DFT results

compound, space group, case, theory, calculated energy gap [eV], lab value
TiWVC3, P3m1, "+1% equibiaxial strain in (10-10), other strain components zero", GGA-PBEsol, 0.00, -
Ag2MgSiTe4, I-42m, -, PBE0, 2.00, -
SrAs2Se3S, P1, -, HSE, 1.78, -
Cd5SSe3Te, R3m, at a pressure of 8 GPa, HSEsol, 0.93, -
Cs3RbN6I2, P4, -, HSE, 5.19, -
γ-nitrogen (N), -, -, r²SCAN, 7.53, "N2 (Pa-3): optical gap 8.5 eV (film, 6 K, VUV absorption)"
Bi2Si2O7, C2/m, at 12 GPa, r²SCAN, 3.39, -
SrSiP, P4/nmm, -, r²SCAN, 0.00, -
YRhIn2, Cmcm, -, r²SCAN, 0.00, -
K3H2Cl, P-3m1, -, HSE, 4.81, -
InPS2Se2, P1, -, PBEsol+D3, 1.97, -
CuIn4AlTe8, P-42m, -, HSEsol, 1.16, -
Li2TaNbO6, R3, -, HSE06@PBE, 5.46, -
Y2TiNbSi2, P-4m2, -, HSE, 0.00, -
Se, I4/mmm, -, vdW-DF-cx, 0.00, Se (grey selenium): band gap 1.8 eV (300 K)
Ga5AlP4As2, P3m1, -, HSE, 1.10, -